Relaxed structures from a DFT study of Fe on Zr's site in Pb2ZrTiO6 (R3m)

They can include metastable forms and reference structures, such as a clean host or a free molecule. Learned potentials proposed many of the starting structures, and made any amorphous part.

A periodic cell (FeO78Pb26Ti13Zr12, atomic moments summing to 3.8 μB), relaxed in r2SCAN:
130
Lattice="11.4679 -3.3105 4.7477 8.6009 1.6552 -9.4954 2.867 8.2762 9.4954" pbc="T T T"
O 9.968 2.433 -7.607
Ti 8.6 1.682 -6.232
O 7.168 0.827 -5.323
O 10.023 0.822 -5.296
O 8.634 3.321 -5.317
O 12.911 0.863 -5.249
Pb 11.367 3.296 -4.754
Zr 17.204 0.038 -3.895
Zr 8.559 4.97 -3.856
Zr 11.479 -0.022 -3.837
O 15.733 -0.948 -2.892
O 18.698 -0.934 -2.879
O 5.667 1.787 -2.88
O 7.042 4.125 -2.869
O 10.096 4.092 -2.853
O 13.012 -0.875 -2.845
O 11.408 1.749 -2.848
O 17.138 1.745 -2.839
O 12.819 4.05 -2.843
Pb 8.602 1.618 -2.373
Pb 14.401 1.664 -2.421
Pb 11.407 6.662 -2.426
Ti 14.306 -1.649 -1.484
Ti 5.715 3.338 -1.515
Ti 11.482 3.297 -1.504
Ti 17.203 3.344 -1.5
O 14.401 0.008 -0.574
O 12.859 2.444 -0.552
O 4.246 2.514 -0.581
O 7.109 2.521 -0.608
O 15.75 2.519 -0.565
O 18.634 2.507 -0.564
O 11.433 4.938 -0.555
O 17.211 5.002 -0.566
O 12.905 7.412 -0.568
O 10.037 7.461 -0.553
O 2.824 -0.007 -0.545
O 8.641 0.104 -0.473
O 9.976 2.467 -0.498
Pb 5.943 0.088 -0.071
Pb 8.627 4.723 -0.089
Pb 11.383 0.023 -0.017
Pb 17.118 0.048 -0.04
Pb 14.355 5.064 -0.02
Fe 8.709 1.581 0.81
Zr 2.921 1.636 0.907
Zr 14.299 1.706 0.894
Zr 11.397 6.583 0.878
O 7.309 0.891 1.722
O 8.627 3.152 1.719
O 10.172 0.815 1.847
O 15.828 0.808 1.85
O 11.469 -1.566 1.907
O 5.85 -1.477 1.883
O 12.852 0.744 1.907
O 4.515 0.849 1.879
O 2.835 3.416 1.878
O 14.341 3.448 1.909
O 20.071 3.41 1.887
O 7.272 5.611 1.882
O 9.949 5.598 1.884
O 18.716 5.741 1.87
O 13.017 5.834 1.875
O 15.708 5.791 1.89
O 11.524 8.338 1.89
Pb 6.021 3.131 2.217
Pb 14.334 -1.584 2.318
Pb 8.59 -1.512 2.278
Pb 11.249 3.179 2.261
Pb 17.162 3.385 2.325
Pb 14.135 8.14 2.279
Pb 8.573 8.504 2.284
Ti 5.649 -0.058 3.29
Ti 11.495 -0.007 3.273
Ti 14.292 4.938 3.276
Ti 20.06 4.996 3.262
Ti 8.6 5.059 3.294
O 7.198 -0.786 4.158
O 10.04 -0.813 4.194
O 12.894 -0.838 4.215
O 5.827 1.651 4.157
O 11.489 1.657 4.194
O 17.151 1.691 4.176
O 7.21 4.077 4.156
O 9.999 4.062 4.154
O 4.285 4.154 4.228
O 12.891 4.193 4.229
O 15.767 4.191 4.211
O 18.603 4.192 4.2
O 8.621 6.594 4.249
O 20.069 6.632 4.171
O 14.3 6.652 4.195
Pb 11.495 -3.291 4.725
Pb 14.329 1.635 4.731
Pb 8.56 1.696 4.682
Pb 17.207 6.514 4.719
Pb 5.697 6.624 4.748
Pb 11.484 6.688 4.742
Zr 5.704 3.291 5.598
Zr 11.447 3.328 5.618
Zr 17.254 3.25 5.643
Zr 8.588 8.311 5.649
O 9.958 2.408 6.631
O 7.264 2.468 6.626
O 12.956 2.451 6.628
O 15.647 2.495 6.629
O 5.814 5.043 6.61
O 17.191 5.029 6.636
O 4.37 7.345 6.626
O 7.075 7.412 6.638
O 11.442 5.1 6.661
O 12.799 7.44 6.659
O 10.134 7.503 6.678
Pb 14.418 4.816 7.033
Pb 11.517 0.085 7.056
Pb 8.451 4.959 7.053
Ti 14.373 1.622 8.011
Ti 5.715 6.649 8.017
Ti 11.477 6.567 7.987
O 12.896 0.833 8.929
O 14.337 3.318 8.922
O 7.147 5.774 8.938
O 18.66 5.795 8.909
O 12.895 5.83 8.965
O 15.803 5.77 8.958
O 10.032 5.878 8.956
Pb 11.461 3.287 9.48
Zr 8.613 5.024 10.389
Zr 14.32 4.976 10.385
O 12.832 4.053 11.378

A periodic cell (FeO78Pb26Ti13Zr12, charge +2, atomic moments summing to 1.9 μB), relaxed in r2SCAN:
130
Lattice="11.4679 -3.3105 4.7477 8.6009 1.6552 -9.4954 2.867 8.2762 9.4954" pbc="T T T"
O 9.978 2.402 -7.591
Ti 8.613 1.681 -6.234
O 7.144 0.846 -5.334
O 10.001 0.78 -5.299
O 12.904 0.842 -5.251
O 8.629 3.311 -5.313
Pb 11.426 3.337 -4.761
Zr 11.471 -0.017 -3.853
Zr 17.215 0.056 -3.908
Zr 8.572 4.968 -3.856
O 13.015 -0.865 -2.851
O 15.742 -0.944 -2.893
O 18.701 -0.931 -2.896
O 11.414 1.745 -2.854
O 5.666 1.765 -2.862
O 10.125 4.11 -2.866
O 12.826 4.052 -2.86
O 17.152 1.756 -2.838
O 7.082 4.061 -2.849
Pb 8.607 1.637 -2.421
Pb 14.363 1.701 -2.406
Pb 11.417 6.645 -2.43
Ti 14.304 -1.631 -1.479
Ti 5.728 3.328 -1.495
Ti 11.462 3.297 -1.501
Ti 17.194 3.322 -1.492
O 14.385 0.016 -0.551
O 7.223 2.442 -0.565
O 9.973 2.476 -0.554
O 12.873 2.461 -0.558
O 18.63 2.48 -0.555
O 11.461 4.954 -0.565
O 17.228 4.994 -0.558
O 10.038 7.47 -0.55
O 12.892 7.451 -0.557
O 2.861 0.002 -0.544
O 8.64 0.086 -0.55
O 4.323 2.464 -0.549
O 15.746 2.515 -0.534
Pb 5.869 0.064 -0.086
Pb 11.329 0.057 -0.086
Pb 8.559 4.798 -0.095
Pb 17.149 0.044 -0.029
Pb 14.35 4.967 -0.003
Pb 11.492 9.866 -0.016
Fe 8.599 1.65 0.729
Zr 2.918 1.613 0.923
Zr 14.287 1.648 0.919
Zr 11.387 6.554 0.885
O 8.594 3.165 1.649
O 7.311 0.893 1.651
O 9.925 0.939 1.656
O 5.837 -1.476 1.88
O 11.347 -1.477 1.873
O 4.524 0.848 1.889
O 12.706 0.818 1.877
O 15.833 0.8 1.922
O 2.858 3.402 1.88
O 14.312 3.429 1.887
O 20.07 3.405 1.896
O 7.257 5.613 1.88
O 9.926 5.602 1.887
O 15.717 5.748 1.901
O 18.711 5.731 1.872
O 13.018 5.829 1.881
O 11.518 8.331 1.878
Pb 14.503 -1.78 2.306
Pb 8.599 -1.5 2.274
Pb 5.857 3.215 2.286
Pb 11.252 3.162 2.251
Pb 17.185 3.411 2.318
Pb 14.12 8.099 2.269
Pb 8.575 8.542 2.262
Ti 5.633 -0.06 3.301
Ti 11.577 -0.064 3.304
Ti 14.297 4.915 3.279
Ti 20.062 5.003 3.258
Ti 8.582 5.066 3.296
O 9.979 4.051 4.142
O 7.19 -0.785 4.153
O 10.014 -0.767 4.154
O 12.907 -0.835 4.247
O 5.806 1.648 4.167
O 11.431 1.646 4.154
O 17.233 1.637 4.207
O 4.296 4.127 4.19
O 7.192 4.071 4.153
O 15.76 4.117 4.195
O 12.89 4.16 4.218
O 18.607 4.185 4.201
O 14.31 6.615 4.196
O 20.066 6.644 4.163
O 8.591 6.586 4.265
Pb 8.572 1.69 4.666
Pb 17.221 6.558 4.73
Pb 5.685 6.671 4.75
Pb 11.513 6.652 4.728
Pb 14.349 1.656 4.756
Zr 5.726 3.311 5.613
Zr 11.441 3.314 5.601
Zr 17.236 3.281 5.649
Zr 8.617 8.293 5.616
O 9.949 2.419 6.64
O 12.953 2.42 6.62
O 7.254 2.471 6.649
O 15.658 2.459 6.625
O 17.186 5.039 6.646
O 5.756 5.087 6.611
O 11.413 5.079 6.638
O 4.361 7.432 6.642
O 12.822 7.386 6.644
O 7.047 7.492 6.636
O 10.144 7.476 6.648
Pb 11.515 0.094 7.067
Pb 8.568 4.913 7.076
Pb 14.373 4.912 7.065
Ti 14.361 1.647 8.009
Ti 5.721 6.6 8.022
Ti 11.461 6.603 7.986
O 12.902 0.831 8.933
O 14.348 3.324 8.933
O 7.154 5.779 8.939
O 12.891 5.808 8.931
O 18.639 5.809 8.922
O 10.029 5.854 8.942
O 15.774 5.804 8.954
Pb 11.462 3.308 9.481
Zr 8.6 5.016 10.398
Zr 14.308 5.009 10.396
O 12.821 4.07 11.376

A periodic cell (FeO78Pb26Ti13Zr12, charge -3, atomic moments summing to 3.1 μB), relaxed in r2SCAN with forces of up to 0.11 eV/Å left:
130
Lattice="11.4679 -3.3105 4.7477 8.6009 1.6552 -9.4954 2.867 8.2762 9.4954" pbc="T T T"
O 9.915 2.486 -7.622
Ti 8.593 1.685 -6.249
O 7.181 0.804 -5.317
O 12.888 0.833 -5.307
O 10.044 0.865 -5.318
O 15.78 0.865 -5.29
O 8.577 3.329 -5.317
Pb 11.459 3.316 -4.773
Zr 11.471 0.005 -3.873
Zr 17.191 0.03 -3.894
Zr 8.574 4.962 -3.872
O 12.984 -0.878 -2.859
O 15.686 -0.868 -2.871
O 18.675 -0.93 -2.864
O 5.761 1.776 -2.88
O 11.499 1.77 -2.875
O 17.215 1.768 -2.856
O 7.056 4.131 -2.857
O 10.117 4.099 -2.877
O 12.822 4.105 -2.887
Pb 14.314 1.682 -2.419
Pb 11.372 6.658 -2.428
Pb 8.575 1.632 -2.32
Ti 14.301 -1.631 -1.506
Ti 5.711 3.328 -1.51
Ti 11.453 3.324 -1.507
Ti 17.183 3.327 -1.509
O 2.781 0.012 -0.559
O 14.345 0.023 -0.573
O 4.277 2.457 -0.579
O 10.084 2.482 -0.556
O 12.934 2.518 -0.579
O 15.778 2.484 -0.567
O 18.659 2.542 -0.568
O 11.446 4.982 -0.566
O 17.176 4.994 -0.579
O 12.905 7.421 -0.575
O 10.047 7.477 -0.573
O 8.6 0.013 -0.513
O 7.098 2.498 -0.54
Pb 17.134 0.009 -0.024
Pb 5.866 0.145 -0.023
Pb 11.273 0.073 -0.007
Pb 8.597 4.84 -0.015
Pb 14.315 5.003 -0.017
Fe 8.593 1.689 0.805
Zr 2.87 1.676 0.876
Zr 14.289 1.68 0.88
Zr 11.442 6.628 0.871
O 11.521 -1.558 1.899
O 10.101 0.74 1.935
O 4.381 0.793 1.882
O 7.081 0.763 1.912
O 12.803 0.814 1.898
O 15.807 0.754 1.86
O 2.869 3.441 1.875
O 8.638 3.376 1.866
O 14.384 3.435 1.879
O 20.116 3.404 1.867
O 7.224 5.692 1.877
O 9.932 5.741 1.874
O 18.677 5.682 1.872
O 12.992 5.773 1.872
O 15.677 5.792 1.869
O 11.516 8.38 1.875
Pb 8.536 -1.272 2.223
Pb 6.046 3.163 2.221
Pb 11.159 3.174 2.237
Pb 14.265 -1.598 2.323
Pb 17.182 3.387 2.32
Pb 14.301 8.248 2.322
Pb 8.578 8.421 2.296
Ti 5.709 0.018 3.229
Ti 11.435 0.019 3.238
Ti 14.282 4.95 3.243
Ti 8.593 5.018 3.238
Ti 20.049 5.023 3.257
O 10.051 -0.862 4.213
O 12.918 -0.788 4.189
O 5.735 1.677 4.185
O 11.433 1.674 4.195
O 17.148 1.668 4.19
O 7.202 4.081 4.163
O 12.943 4.134 4.231
O 18.623 4.124 4.171
O 4.301 4.211 4.219
O 10.042 4.156 4.17
O 15.795 4.195 4.169
O 8.581 6.624 4.207
O 20.009 6.587 4.243
O 14.297 6.651 4.173
Pb 11.466 -3.272 4.719
Pb 8.571 1.706 4.723
Pb 14.295 1.677 4.718
Pb 17.222 6.606 4.71
Pb 5.665 6.667 4.716
Pb 11.469 6.682 4.729
Zr 5.704 3.339 5.591
Zr 11.45 3.349 5.604
Zr 17.197 3.301 5.615
Zr 8.573 8.294 5.625
O 12.935 2.426 6.627
O 7.247 2.456 6.62
O 9.938 2.465 6.619
O 15.62 2.525 6.614
O 5.826 5.08 6.614
O 11.514 5.098 6.625
O 17.246 5.069 6.617
O 4.351 7.358 6.605
O 10.109 7.429 6.644
O 7.046 7.463 6.636
O 12.787 7.475 6.634
Pb 11.485 0.089 7.062
Pb 14.32 4.91 7.071
Pb 8.479 4.962 7.069
Ti 14.362 1.641 7.986
Ti 11.439 6.624 7.99
Ti 5.704 6.652 7.994
O 12.906 0.818 8.917
O 14.304 3.337 8.916
O 15.811 5.742 8.942
O 7.164 5.815 8.924
O 12.939 5.849 8.939
O 18.672 5.845 8.917
O 10.044 5.8 8.95
Pb 11.43 3.295 9.484
Zr 8.596 5.013 10.371
Zr 14.286 4.992 10.372
O 12.802 4.087 11.38
O 8.632 6.728 11.405

A periodic cell (FeO78Pb26Ti13Zr12, charge -1, atomic moments summing to 4.8 μB), relaxed in r2SCAN:
130
Lattice="11.4679 -3.3105 4.7477 8.6009 1.6552 -9.4954 2.867 8.2762 9.4954" pbc="T T T"
O 9.951 2.445 -7.632
Ti 8.584 1.675 -6.243
O 7.158 0.835 -5.326
O 10.038 0.841 -5.33
O 12.908 0.845 -5.3
O 8.604 3.322 -5.329
Pb 11.43 3.319 -4.762
Zr 11.458 -0.002 -3.855
Zr 17.2 0.012 -3.882
Zr 8.58 4.972 -3.865
O 12.982 -0.875 -2.868
O 15.684 -0.882 -2.888
O 18.712 -0.894 -2.881
O 5.709 1.761 -2.868
O 11.429 1.755 -2.863
O 17.17 1.757 -2.87
O 7.055 4.1 -2.868
O 10.107 4.093 -2.873
O 12.815 4.065 -2.874
Pb 14.36 1.679 -2.434
Pb 11.434 6.664 -2.443
Pb 8.608 1.65 -2.327
Ti 14.305 -1.638 -1.495
Ti 5.733 3.331 -1.499
Ti 11.46 3.311 -1.49
Ti 17.195 3.331 -1.503
O 2.81 0.017 -0.58
O 14.347 0.003 -0.572
O 4.276 2.494 -0.577
O 7.127 2.489 -0.551
O 12.877 2.468 -0.572
O 15.747 2.485 -0.576
O 18.619 2.494 -0.567
O 11.447 4.971 -0.578
O 17.176 4.978 -0.574
O 12.893 7.443 -0.585
O 10.032 7.476 -0.574
O 8.569 0.004 -0.541
O 10.006 2.5 -0.532
Pb 17.158 0.02 -0.025
Pb 5.941 0.123 -0.047
Pb 11.361 0.076 -0.014
Pb 8.631 4.809 -0.031
Pb 14.351 5.032 -0.035
Zr 2.906 1.653 0.889
Fe 8.656 1.668 0.924
Zr 14.316 1.684 0.88
Zr 11.44 6.625 0.867
O 7.134 0.858 1.834
O 8.542 3.361 1.843
O 11.464 -1.541 1.877
O 4.418 0.801 1.886
O 10.062 0.78 1.854
O 12.78 0.808 1.87
O 15.814 0.763 1.867
O 2.821 3.424 1.87
O 14.325 3.434 1.874
O 20.056 3.408 1.872
O 7.263 5.745 1.879
O 9.96 5.689 1.867
O 18.692 5.716 1.855
O 12.999 5.79 1.856
O 15.688 5.767 1.872
O 11.496 8.374 1.875
Pb 6.018 3.158 2.216
Pb 14.338 -1.617 2.316
Pb 8.595 -1.433 2.272
Pb 11.406 3.296 2.303
Pb 17.219 3.398 2.314
Pb 8.563 8.333 2.312
Pb 14.251 8.259 2.316
Ti 8.6 4.992 3.249
Ti 14.317 4.967 3.248
Ti 5.699 -0.008 3.252
Ti 11.479 0.014 3.253
Ti 20.065 5.011 3.253
O 7.196 -0.776 4.166
O 10.034 -0.813 4.178
O 12.896 -0.803 4.18
O 5.771 1.669 4.162
O 11.452 1.672 4.168
O 17.177 1.671 4.179
O 7.177 4.128 4.169
O 10.021 4.125 4.161
O 4.265 4.168 4.227
O 12.878 4.157 4.164
O 15.757 4.17 4.18
O 18.601 4.18 4.167
O 8.61 6.623 4.177
O 14.305 6.643 4.172
O 20.045 6.631 4.178
Pb 11.485 -3.285 4.716
Pb 8.573 1.655 4.701
Pb 14.329 1.665 4.729
Pb 5.702 6.615 4.723
Pb 11.458 6.637 4.731
Pb 17.205 6.585 4.719
Zr 5.712 3.313 5.604
Zr 11.446 3.326 5.626
Zr 17.219 3.289 5.625
Zr 8.59 8.29 5.63
O 7.237 2.437 6.617
O 9.934 2.435 6.627
O 12.959 2.446 6.611
O 15.646 2.489 6.618
O 5.758 5.063 6.616
O 11.464 5.085 6.612
O 17.201 5.064 6.609
O 4.356 7.37 6.609
O 7.059 7.417 6.616
O 10.097 7.409 6.632
O 12.788 7.434 6.631
Pb 11.509 0.039 7.063
Pb 14.354 4.89 7.055
Pb 8.546 4.98 7.066
Ti 14.368 1.633 7.998
Ti 5.726 6.646 7.998
Ti 11.469 6.628 8.002
O 12.882 0.834 8.914
O 14.317 3.324 8.911
O 7.141 5.782 8.924
O 10.018 5.801 8.915
O 12.892 5.804 8.932
O 15.777 5.767 8.925
O 18.642 5.801 8.905
Pb 11.463 3.311 9.471
Zr 8.607 5.02 10.379
Zr 14.315 4.989 10.371
O 12.81 4.073 11.361
O 8.67 6.759 11.381

A periodic cell (FeO78Pb26Ti13Zr12, charge +1, atomic moments summing to 2.8 μB), relaxed in r2SCAN:
130
Lattice="11.4679 -3.3105 4.7477 8.6009 1.6552 -9.4954 2.867 8.2762 9.4954" pbc="T T T"
O 9.983 2.42 -7.597
Ti 8.622 1.683 -6.232
O 7.168 0.838 -5.324
O 10.022 0.806 -5.299
O 8.637 3.32 -5.314
O 12.915 0.846 -5.241
Pb 11.404 3.324 -4.761
Zr 17.227 0.052 -3.905
Zr 8.564 4.971 -3.857
Zr 11.482 -0.02 -3.846
O 15.733 -0.915 -2.896
O 18.702 -0.932 -2.886
O 5.676 1.769 -2.855
O 10.127 4.128 -2.875
O 13.01 -0.866 -2.838
O 11.399 1.752 -2.849
O 17.148 1.755 -2.837
O 7.073 4.089 -2.838
O 12.83 4.057 -2.848
Pb 8.639 1.62 -2.42
Pb 14.413 1.664 -2.412
Pb 11.378 6.623 -2.435
Ti 14.308 -1.643 -1.475
Ti 5.75 3.323 -1.484
Ti 11.488 3.294 -1.507
Ti 17.201 3.334 -1.492
O 14.387 0.018 -0.55
O 4.32 2.457 -0.555
O 9.956 2.493 -0.555
O 18.635 2.494 -0.556
O 11.44 4.957 -0.567
O 17.211 4.997 -0.56
O 10.043 7.484 -0.551
O 2.848 0.001 -0.538
O 8.62 0.105 -0.541
O 7.207 2.465 -0.545
O 12.862 2.463 -0.543
O 15.75 2.51 -0.537
O 12.908 7.443 -0.549
Pb 5.896 0.049 -0.086
Pb 11.349 0.04 -0.073
Pb 8.616 4.779 -0.104
Pb 17.133 0.037 -0.023
Pb 14.357 4.981 -0.008
Pb 11.51 9.875 -0.013
Fe 8.612 1.648 0.73
Zr 2.936 1.623 0.927
Zr 14.296 1.655 0.916
Zr 11.399 6.564 0.881
O 7.311 0.906 1.661
O 9.93 0.934 1.654
O 8.592 3.165 1.66
O 5.85 -1.48 1.886
O 11.378 -1.478 1.88
O 4.524 0.834 1.892
O 12.71 0.83 1.884
O 15.828 0.793 1.917
O 2.879 3.41 1.888
O 14.33 3.431 1.892
O 20.104 3.413 1.89
O 7.265 5.617 1.888
O 9.935 5.608 1.884
O 18.703 5.717 1.877
O 13.011 5.823 1.883
O 15.706 5.767 1.899
O 11.526 8.338 1.88
Pb 14.515 -1.765 2.305
Pb 8.61 -1.514 2.271
Pb 5.933 3.192 2.254
Pb 11.287 3.178 2.266
Pb 17.167 3.394 2.327
Pb 14.135 8.114 2.269
Pb 8.586 8.53 2.271
Ti 5.645 -0.06 3.304
Ti 11.586 -0.057 3.307
Ti 14.301 4.928 3.279
Ti 20.06 5.005 3.258
Ti 8.594 5.069 3.299
O 7.199 -0.773 4.157
O 10.022 -0.768 4.156
O 17.196 1.644 4.211
O 5.815 1.658 4.16
O 11.426 1.653 4.156
O 7.201 4.079 4.153
O 9.992 4.079 4.156
O 15.761 4.139 4.202
O 4.295 4.159 4.226
O 12.884 4.163 4.204
O 18.61 4.178 4.199
O 14.297 6.625 4.204
O 20.055 6.642 4.17
O 12.915 -0.816 4.252
O 8.591 6.602 4.253
Pb 8.583 1.685 4.665
Pb 11.513 6.642 4.73
Pb 17.235 6.553 4.732
Pb 14.374 1.655 4.755
Pb 5.692 6.639 4.755
Zr 5.729 3.301 5.613
Zr 11.444 3.315 5.608
Zr 8.628 8.297 5.626
Zr 17.26 3.276 5.654
O 9.954 2.419 6.64
O 12.962 2.431 6.612
O 7.261 2.468 6.645
O 15.66 2.492 6.634
O 17.205 5.046 6.649
O 5.802 5.081 6.613
O 11.459 5.084 6.65
O 4.365 7.408 6.647
O 12.8 7.43 6.648
O 7.052 7.499 6.637
O 10.13 7.453 6.659
Pb 11.516 0.086 7.066
Pb 8.529 4.936 7.073
Pb 14.386 4.854 7.057
Ti 14.374 1.636 8.017
Ti 5.716 6.611 8.026
Ti 11.474 6.589 7.987
O 12.902 0.838 8.923
O 14.33 3.334 8.937
O 7.167 5.793 8.938
O 12.905 5.839 8.947
O 18.665 5.833 8.92
O 10.039 5.847 8.953
O 15.795 5.794 8.967
Pb 11.472 3.309 9.478
Zr 8.609 5.014 10.402
Zr 14.324 5.005 10.402
O 12.813 4.102 11.377

A periodic cell (FeO36Pb12Ti6Zr5, atomic moments summing to 3.8 μB), relaxed in r2SCAN with forces of up to 0.20 eV/Å left:
60
Lattice="5.7339 -6.621 -4.7477 -2.867 8.2762 -4.7477 5.7339 6.621 4.7477" pbc="T T T"
O 4.376 2.439 -7.746
Ti 2.817 1.602 -6.206
O 4.322 0.844 -5.338
O 2.817 3.285 -5.294
O 1.455 5.746 -5.299
O 4.343 5.758 -5.264
O 7.156 5.77 -5.265
O 5.804 -1.752 -5.221
Pb 0.152 3.279 -4.761
Pb 5.841 3.268 -4.827
Zr 5.74 -0.028 -3.91
Zr 2.895 4.987 -3.861
Zr 8.68 4.961 -3.919
O 1.263 9.165 -3.015
O 4.277 -0.897 -2.861
O 7.304 -0.838 -2.872
O 8.597 6.728 -2.876
O 2.776 6.788 -2.864
O 7.314 9.091 -2.865
O 0.16 1.685 -2.803
O 5.812 1.758 -2.85
O 1.421 4.016 -2.819
O 4.403 4.131 -2.805
O 7.074 4.2 -2.849
O 4.102 9.134 -2.808
Pb 0.023 6.967 -2.557
Pb 5.585 -3.384 -2.489
Pb 5.887 6.337 -2.525
Pb 8.6 1.474 -2.441
Pb 2.81 1.638 -2.366
Ti 2.841 -1.704 -1.513
Ti 8.577 -1.711 -1.484
Ti 5.74 3.249 -1.489
Ti -0.062 3.348 -1.538
Ti 2.985 8.197 -1.445
O 2.944 -0.073 -0.593
O 1.394 7.506 -0.604
O 2.724 9.92 -0.561
O 8.61 -0.023 -0.534
O 4.344 2.433 -0.497
O 10.131 2.393 -0.527
O 7.222 2.513 -0.538
O 5.766 4.946 -0.546
O 7.191 7.428 -0.535
O 4.365 12.333 -0.529
O 1.602 2.43 -0.41
O 4.287 7.473 -0.444
Pb 5.472 0.031 -0.134
Pb 0.033 0.1 -0.068
Pb 2.803 4.81 -0.048
Pb 8.602 4.852 -0.033
Zr 8.538 1.554 0.889
Fe 2.787 1.73 0.853
Zr 5.751 6.541 0.91
O 8.758 3.354 1.85
O 2.978 3.4 1.855
O 7.299 5.659 1.875
O 4.245 5.774 1.948
O 4.401 10.625 1.935
Pb 5.509 3.15 2.236

A periodic cell (FeO36Pb12Ti6Zr5, charge +2, atomic moments summing to 1.9 μB), relaxed in r2SCAN with forces of up to 0.13 eV/Å left:
60
Lattice="5.7339 -6.621 -4.7477 -2.867 8.2762 -4.7477 5.7339 6.621 4.7477" pbc="T T T"
O 4.228 2.347 -7.681
Ti 2.933 1.665 -6.274
Pb 6.002 3.434 -5.425
O 2.779 3.255 -5.273
O 4.295 5.721 -5.319
O 7.043 5.668 -5.262
O 5.658 -1.737 -5.229
O 4.198 0.751 -5.213
O 1.328 5.704 -5.171
Pb 0.27 3.511 -5.149
Pb 3.135 -1.517 -4.981
Zr 8.674 4.989 -3.978
Zr 5.841 0.059 -3.9
Zr 2.973 5.025 -3.909
O 1.128 9.08 -2.951
O 4.234 -0.979 -2.83
O 7.208 -1.029 -2.836
O 1.377 3.963 -2.798
O 7.123 4.035 -2.783
O 8.468 6.61 -2.774
O 2.685 6.695 -2.776
O 4.126 8.999 -2.83
O 7.12 8.955 -2.786
O 4.246 3.975 -2.69
Pb 0.195 6.841 -2.673
Pb 5.928 -3.152 -2.63
O 5.563 1.605 -2.594
Pb 8.916 1.775 -2.604
Pb 6.054 6.779 -2.63
Pb 3.028 1.827 -2.543
Ti 5.875 3.38 -1.675
Ti 0.038 3.39 -1.607
Ti 2.936 -1.585 -1.526
Ti 8.624 -1.542 -1.484
Ti 3.009 8.198 -1.473
O 1.344 7.527 -0.55
O 2.727 9.89 -0.571
O 8.611 -0.048 -0.502
O 9.962 2.481 -0.494
O 5.597 4.851 -0.462
O 7.15 7.406 -0.523
O 4.273 12.41 -0.519
O 2.78 -0.032 -0.447
O 1.348 2.286 -0.383
O 6.962 2.408 -0.39
O 4.215 7.421 -0.391
Pb 0.144 0.237 -0.257
O 3.976 2.336 -0.326
Pb 5.609 0.379 -0.137
Pb 3.128 4.77 -0.145
Fe 2.727 1.612 0.771
Zr 8.601 1.701 0.831
Zr 5.823 6.588 0.828
O 2.626 3.03 1.828
O 4.207 5.547 1.892
O 4.327 10.589 1.943
O 7.204 5.627 1.958
O 8.495 3.268 2.094
Pb 5.968 3.447 2.138
O 5.593 8.158 2.121

A periodic cell (FeO78Pb26Ti13Zr12, charge -1, atomic moments summing to 4.8 μB), relaxed in r2SCAN with forces of up to 0.10 eV/Å left:
130
Lattice="11.4679 -3.3105 4.7477 8.6009 1.6552 -9.4954 2.867 8.2762 9.4954" pbc="T T T"
O 9.966 2.432 -7.618
Ti 8.611 1.669 -6.247
O 7.161 0.837 -5.334
O 10.034 0.829 -5.32
O 12.896 0.86 -5.324
O 15.772 0.856 -5.318
O 8.606 3.326 -5.328
Pb 11.458 3.326 -4.771
Zr 11.477 0.012 -3.869
Zr 17.208 0.014 -3.887
Zr 8.592 4.973 -3.865
O 12.996 -0.874 -2.88
O 15.693 -0.87 -2.881
O 18.725 -0.87 -2.882
O 5.717 1.763 -2.865
O 11.463 1.766 -2.864
O 17.194 1.763 -2.867
O 7.074 4.093 -2.864
O 10.124 4.11 -2.876
O 12.814 4.097 -2.881
Pb 14.369 1.668 -2.427
Pb 11.426 6.646 -2.427
Pb 8.62 1.659 -2.319
Ti 14.33 -1.636 -1.498
Ti 5.748 3.325 -1.492
Ti 11.468 3.317 -1.496
Ti 17.206 3.329 -1.506
O 2.85 0.018 -0.574
O 14.363 0.019 -0.581
O 4.288 2.493 -0.584
O 10.036 2.506 -0.552
O 12.905 2.503 -0.568
O 15.768 2.496 -0.576
O 18.637 2.492 -0.571
O 11.456 4.988 -0.575
O 17.2 4.986 -0.575
O 10.057 7.496 -0.574
O 12.901 7.472 -0.565
O 8.623 0.008 -0.541
O 7.155 2.481 -0.532
Pb 17.18 0.021 -0.026
Pb 5.869 0.112 -0.026
Pb 11.326 0.084 -0.026
Pb 8.613 4.822 -0.025
Pb 14.361 4.991 -0.022
Zr 2.881 1.657 0.878
Fe 8.579 1.664 0.93
Zr 14.315 1.675 0.884
Zr 11.458 6.612 0.881
O 10.095 0.856 1.842
O 8.662 3.357 1.841
O 11.426 -1.521 1.869
O 4.438 0.831 1.866
O 7.161 0.771 1.858
O 12.805 0.791 1.878
O 15.835 0.776 1.868
O 2.863 3.42 1.864
O 14.384 3.435 1.877
O 20.091 3.412 1.874
O 7.241 5.691 1.876
O 9.937 5.742 1.874
O 18.718 5.736 1.86
O 13.01 5.784 1.874
O 15.698 5.784 1.872
O 11.461 8.378 1.874
Pb 11.202 3.181 2.226
Pb 14.368 -1.618 2.308
Pb 8.574 -1.457 2.269
Pb 5.783 3.301 2.302
Pb 17.189 3.366 2.312
Pb 14.328 8.237 2.311
Pb 8.609 8.328 2.307
Ti 5.724 0.02 3.247
Ti 11.476 0.004 3.248
Ti 8.59 4.996 3.246
Ti 14.299 4.954 3.253
Ti 20.07 5.003 3.252
O 10.018 -0.788 4.165
O 12.892 -0.815 4.18
O 5.758 1.675 4.17
O 11.455 1.669 4.17
O 17.197 1.669 4.17
O 4.311 4.144 4.158
O 7.178 4.126 4.167
O 10.024 4.129 4.168
O 12.933 4.162 4.227
O 15.788 4.162 4.172
O 18.624 4.174 4.173
O 8.601 6.622 4.176
O 14.339 6.649 4.171
O 20.064 6.63 4.188
Pb 8.576 1.68 4.7
Pb 14.326 1.681 4.715
Pb 11.49 6.635 4.722
Pb 17.214 6.602 4.712
Pb 5.712 6.659 4.724
Zr 5.726 3.332 5.625
Zr 11.463 3.327 5.607
Zr 17.221 3.313 5.618
Zr 8.608 8.296 5.625
O 9.95 2.44 6.623
O 12.975 2.427 6.618
O 7.249 2.451 6.622
O 15.672 2.458 6.606
O 5.743 5.088 6.61
O 11.461 5.08 6.615
O 17.223 5.066 6.62
O 4.384 7.424 6.621
O 7.081 7.417 6.612
O 10.125 7.42 6.627
O 12.823 7.41 6.623
Pb 11.476 0.031 7.064
Pb 8.59 4.983 7.064
Pb 14.348 4.961 7.056
Ti 14.341 1.662 7.987
Ti 5.736 6.643 8.002
Ti 11.471 6.638 7.998
O 12.908 0.828 8.922
O 14.342 3.32 8.918
O 7.164 5.788 8.915
O 10.038 5.807 8.92
O 12.908 5.798 8.912
O 15.782 5.785 8.919
O 18.643 5.809 8.921
Pb 11.473 3.32 9.475
Pb 2.873 8.257 9.467
Zr 8.612 5.006 10.374
Zr 14.327 4.998 10.375
O 12.829 4.08 11.36
O 8.625 6.748 11.382
